First-principles data

DFT-PBEsol run on MgAg [R-3m] finished: lattice constant a = 3.013 Å, lattice constant c = 13.80 Å
DFT-PBE run on Ba2MnO3 [C2/c], (001) surface, 12.7 Å film (remark: not the ground state) finished: largest spin moment on one atom = 3.679 μB
PET-OMAD-S+D3(BJ) (machine-learned potential) run on Sn2GeSe6 [C2/m] finished: volume = 22.5 Å³/atom
DFT-PBEsol run on HfGe2 [Cmcm], (001) surface, 7.5 Å film finished: mean distance to the nearest neighbour = 2.626 Å, distance between the film's outermost nuclei = 5.841 Å, shortest distance between two atoms = 2.540 Å
DFT-PBE run on Al2PtCo(010) [Pmc2_1], 20.6 Å film finished: work function = 4.87 eV
MACE-MPA-0 (machine-learned potential) run on CdI2-type NiTe2, point defect Pt_Ni, 1 in 9 finished: substitution energy = -0.42 eV
PW91 run on ZrHfSr2O6(100) [I4/m], 11.5 Å film (remark: doubtful: it includes the strain energy of another functional's geometry) finished: surface energy = 1.23 J/m2
DFT-PBEsol run on Zr2SrBaO6 [I-42m] finished: energy of formation = -3.39 eV/atom
PBE+D3 run on Al2GaBN4 [Fmm2], point defect Ga_Al^0 (site 1 of 2), 32-atom cell, from the pure elements (remark: doubtful: it includes the strain energy of another functional's geometry) finished: defect formation energy = 1.86 eV
DFT-PBE run on SnMgAs2, film, in (11-20) orientation,, about 9 Å thick (on the ordered crystal's own axes), with Bi for the outermost As finished: ionization energy = 4.68 eV
DFT-PBEsol run on NbTiGe4(110) [F222], 6.5 Å film finished: surface energy = 1.61 J/m2
PET-OMAD-S (machine-learned potential) run on NbN [I4_1md] finished: volume = 10.7 Å³/atom; vs expt.: NbN (Fm-3m): volume 10.50 Å³/atom (diffraction)
PET-OMat-S (machine-learned potential) run on Si2GeC [P-4m2] finished: volume = 15.3 Å³/atom
vdW-DF run on 6R-TaS2 finished: density of states within about 0.4 eV of the Fermi level = 0.531 states/eV per atom
PBE+D3 run on In [P63/mmc], (10-10) surface, 14.5 Å film finished: theoretical band gap = 0.00 eV; vs expt.: bulk In (I4/mmm): band gap 0 eV (a metal, no gap)
DFT-r2SCAN run on AlN, point defect S_N, 1 in 24 finished: substitution energy = 5.07 eV